Calculated properties

LDA gives Sr2LaRuO6 (#2) (remark: not the ground state) a largest atomic spin magnetic moment of 1.911 μ_B.
PBEsol gives Sc2MnFeAu8 (#139) a computed E_gap of 0.0 eV.
r2SCAN gives Zn2SnTe3Se (#8) a ρ of 5.509 g cm⁻³, an average nearest-neighbor distance ⟨dNN⟩ of 2.578 angstrom, a unit cell dimension a of 8.574 angstrom, a lattice constant b of 8.441 angstrom, a unit-cell edge length c of 5.926 angstrom and a conventional unit cell angle β of 91.37 °.
PBEsol gives CaLaIrCu (P3m1) (remark: without LO-TO splitting) a top zone-centre optical mode of 222 1/cm.
r²SCAN+D3(BJ)-ATM gives BaSn2O3 (C2/c) (+0.75% shear strain between [001] and [010]) an average ε∞ of 5.400 and a directionally averaged long-wavelength refractive index of 2.324.
PBEsol gives Li2AlGaI8 (#5) (+1.5% uniaxial strain parallel to [001]) a cell volume per atom of 39 Å3/atom.
PBEsol predicts that Y2InGaSe (#8) has a cell volume per atom of 23 Å3/atom.
PBEsol gives YSc3Ge4 (Cm) an E_f of -0.9 eV per atom.
LDA gives Sc6N3S2O (#12) (remark: doubtful: it includes the strain energy of another functional's geometry) an E_f of -2.4 eV per atom.
PBEsol predicts that BaSrAl4O8 (P-31m) has a θD from the mean sound velocity of 490.1 K.
HSE06 gives MgSn (#187) a cell volume per atom of 24 Å3/atom.
HSE06 gives CdInAsS (#160) (under uniaxial strain of +1.5% in the [0001] direction, other dimensions fixed) a computed direct band gap of 0.778 eV, a strain energy per atom of 1.699 meV per atom and a uniaxial stress (tension positive) of 1.530 GPa.
WC predicts that RhPdCuAl (F-43m) (at 6 GPa) has a mean density of states in a window of roughly ±0.2 eV centred on EF of 0.270 states/eV per atom and an average Fermi velocity of 6.398 10⁵ m/s.
Measurements on unstrained YC2 (CaC2 type (C11a), body-centred tetragonal, I4/mmm) find a band gap of 0 eV (a metal, no gap). HISS gives tetragonal yttrium dicarbide (#139) (-2% uniaxial strain parallel to [110]) a computed E_gap of 0.0 eV.
r2SCAN gives MgCdI2 (#194) (remark: without LO-TO splitting) a top zone-centre optical mode of 293 1/cm.
r2SCAN predicts that ZnCdP4 (#7) has a largest normal-mode wavenumber at the simulation cell's Brillouin-zone center of 468.3 1/cm and a ΔE_mix vs. Pna21 CdP2 and Pna21 ZnP2 of 16.43 meV per atom.
rev-vdW-DF2 predicts that SnGeO2 (#129) (-1% uniaxial strain parallel to [100]) has a strain energy per atom of 0.028 meV per atom and a uniaxial stress (tension positive) of -0.227 GPa.
PBEsol gives YHfNi (P4/nmm) an E_f of -0.3 eV per atom.
r2SCAN gives Ba2MgMoO6 (Fm-3m) a static relative permittivity of 23.
SevenNet-0 (machine-learned potential) gives ZnGa3 (#139) a cell volume per atom of 18 Å3/atom.
r2SCAN gives NbMo4 (#69) a mean density of states in a window of roughly ±0.4 eV centred on EF of 0.505 states/eV per atom and a largest normal-mode wavenumber at the simulation cell's Brillouin-zone center of 267.9 1/cm.
In the lab, unstrained Mo2GaC (P63/mmc) shows a band gap of 0 eV (a metal, no gap). PBEsol gives Mo2GaC MAX phase (#194) (under uniaxial strain of +2% in the [1-100] direction, other dimensions fixed) a computed E_gap of 0.0 eV.
HSE06 gives HfMoZrCN2 (Cmcm) a cell volume per atom of 11 Å3/atom.
HSE06 gives Sn2GeSi5 (P3m1) (+0.8% biaxial strain in the (0001) plane) (remark: without LO-TO splitting) a top zone-centre optical mode of 467 1/cm.
MACE-MPA-0 (machine-learned potential) predicts that Cd3As2O8 (#2) has a lowest Γ-point phonon frequency excluding acoustic modes (imaginary reported as negative) of -47.89 1/cm.
GFN1-xTB (tight binding) gives GeSi9C2 (#25) (+1.6% uniaxial strain parallel to [100]) a strain energy per atom of 2.254 meV per atom and a uniaxial stress (tension positive) of 2.531 GPa.
rev-vdW-DF2 gives CuAlSe2 (copper aluminium diselenide) (#160) (remark: doubtful: it includes the strain energy of another functional's geometry) a total-energy difference E − E_I-42d of 87.74 meV per atom.
mBJ gives RbNa2TeH (#123) a computed direct band gap of 3.864 eV.
PBEsol predicts that LiGaC (#216) has an elastic tensor component C44 of 106.9 GPa, a Voigt-Reuss-Hill Poisson ratio ν_VRH of 0.133, a polycrystalline longitudinal sound velocity of 7.762 km s⁻¹, a transverse wave speed cT in a polycrystalline solid of 5.051 km s⁻¹ and a θD from the mean sound velocity of 765.3 K.
LDA gives SrPd2Al3 (P6/mmm) a mean density of states in a window of roughly ±0.2 eV centred on EF of 0.610 states/eV per atom.
HSE06 gives TiMo2Sb (Ama2) a mean density of states in a window of roughly ±0.2 eV centred on EF of 0.421 states/eV per atom.
M06-SX gives Ga3AlP2N2 (#25) a computed E_gap of 0.5 eV.